DFT results

## Ba2OsAlO6 (space group Fm-3m)
HSE results
remark: not the ground state
largest spin moment on one atom: 2.084 μB

## Hf2ZrSiO8 (space group P-4m2), at 1.5 GPa
r2SCANh results
computed band gap: 3.09 eV

## AuInSeTe (space group P3m1), at 2 GPa
PBE+D3 results
volume: 29.7 Å³ per atom

## ordered Ga0.8Al0.2P0.2As0.8 (space group R3m), +1% biaxial strain in the (0001) plane
GGA-PBEsol results
energy relative to the unstrained cell: 2.094 meV/atom
mean in-plane stress, positive in tension: 1.598 GPa

## Be3MgS2Te2 (space group R3m)
GGA-PBE results
energy of formation: -0.72 eV per atom

## ordered W0.75Mo0.25Se2 (space group Pmm2), -2% biaxial strain in the (010) plane
GFN1-xTB (tight binding) results
volume: 18.4 Å³ per atom

## ordered Zn0.5Cd0.5In2Se4 (space group C2), -1% uniaxial strain along [001]
HSE06@PBE results
computed smallest direct gap: 1.710 eV

## SnSTe, 2D sheet
GGA-PBEsol results
density of states within about 0.2 eV of the Fermi level: 0.423 states/eV per atom

## NbCrN (space group P4/nmm), +1.2% biaxial strain in the (001) plane
PET-OMat-S (machine-learned potential) results
volume: 11.5 Å³ per atom
lab value: unstrained NbCrN (P4/nmm): volume = 11.36 Å³/atom (diffraction)

## RbBr (space group Pm-3m), -2% biaxial strain in the (001) plane
LDA results
energy relative to the unstrained cell: 4.038 meV/atom
mean in-plane stress, positive in tension: -1.061 GPa

## ScGaO3 (space group R32), -2.4% biaxial strain in the (0001) plane
GGA-PBE results
lattice constant a: 5.076 Å
lattice constant c: 14.38 Å
density: 5.051 g/cm³
mean distance to the nearest neighbour: 1.987 Å
shortest distance from O to its first shell of neighbours: 1.958 Å
longest distance from O to its first shell of neighbours: 2.195 Å

## ordered In0.25Sc0.75N (space group I4/mmm), on the lattice of YSc3N4
GGA-PBEsol results
remark: doubtful
hole mass (harmonic mean over directions): 0.512 m_e

## RuGe (space group P2_13), on the lattice of NiGe
GGA-PBEsol results
mean distance to the nearest neighbour: 2.399 Å
mean distance from the Ru site to its 13 nearest neighbours: 2.665 Å

## MnNbBr6 (space group P-31m)
GGA-PBE results
net moment: 0.50 μB per atom

## Ti3MoN2 (space group Imm2)
LDA results
density of states within about 0.2 eV of the Fermi level: 0.662 states/eV per atom

## V2N (space group I41/amd)
PET-MAD-S 1.6 (machine-learned potential) results
elastic constant C44: 100.4 GPa

## Fe3Se4 (space group C2/m)
r²SCAN results
computed band gap: 0.00 eV
lab value: band gap = 0 eV (metallic, no gap)

## La3Ni2CuZn12 (space group P-62m)
GGA-PBE results
energy of formation: -0.26 eV per atom

## TiNbO4 (space group Pmn2_1)
SCAN results
remark: doubtful
density of states within about 0.4 eV of the Fermi level: 0.439 states/eV per atom

## RuAg3 (space group Cmmm)
r²SCAN results
density of states within about 0.2 eV of the Fermi level: 0.539 states/eV per atom
mean Fermi velocity: 6.445 10⁵ m/s
spin polarisation near the Fermi level: -36.78 %
largest spin moment on one atom: 1.438 μB

## Mn2HfCrO6 (space group Pmm2)
PBE+U results
energy of formation: -2.38 eV per atom

## SnCdSeTe (space group Pmm2)
GLLB-SC results
hole mass (harmonic mean over directions): 0.501 m_e

## Sc5C3N (space group P6_3mc), at 6 GPa
HSEsol results
computed smallest direct gap: 0.225 eV

## As2PI (space group R-3m), at 4.5 GPa
GGA-PBE results
volume: 21.8 Å³ per atom